[DFT (PBEsol)] spinel magnesium indium oxide, under 5 GPa pressure: cell length a = 8.856 angstrom, mass per unit volume = 6.081 g cm⁻³, average distance from each atom to its closest neighbor = 2.046 angstrom, shortest In nearest-neighbour distance = 2.169 angstrom, longest In bond length in the first coordination shell = 2.169 angstrom, volumetric strain = -3.215 % [measured: MgIn2O4 (spinel, Fd-3m) at ambient pressure: a = 8.81 Å]
[r2SCAN meta-GGA] CrSi2 (P6422): mean atomic volume = 11.6 Å3/atom [measured: volume = 12.02 Å³/atom (diffraction)]
[DFT (PBE)] full-Heusler Co₂FeAl, cell parameters taken from Co₂FeSi: mean Fermi speed = 6.247 10⁵ m/s, maximum site-projected spin moment = 2.701 μB, isotropically averaged Drude plasma energy = 5.373 eV, (ρλ)_avg over directions = 12.50 10⁻¹⁶ Ω m² [measured: CoFe0.5Al0.5 (Pm-3m): ordered moment = 2.68 μB (film, 10 nm, for Fe, 300 K, XMCD sum rules)]
[PBE+D3(BJ)] HfSnSe₃Te (Cm): cell length a = 14.18 angstrom, lattice parameter b = 3.741 angstrom, c = 6.896 angstrom, mass per unit volume = 6.832 g cm⁻³, average distance from each atom to its closest neighbor = 2.720 angstrom, conventional unit-cell parameter β = 118.4 deg
[rVV10] GeInSb₃S₇ (P3m1) (remark: without LO-TO splitting): highest optical phonon frequency at Γ = 273 cm^-1
[DFT (PBEsol)] Ga5Al3P4As4 (R3m), +2% biaxial strain in the (10-10) plane: hole eff. mass (directional harmonic avg.) = 0.178 m₀, E_strain = 8.049 meV per atom, mean in-plane normal stress in the tension-positive convention = 3.018 GPa
[HSE06@PBE] Hf2GeSiO8 (P3m1): computed min. direct gap = 5.493 eV
[DFT (PBEsol)] Li₄SnO₄ (I4/m): mean atomic volume = 11.1 Å3/atom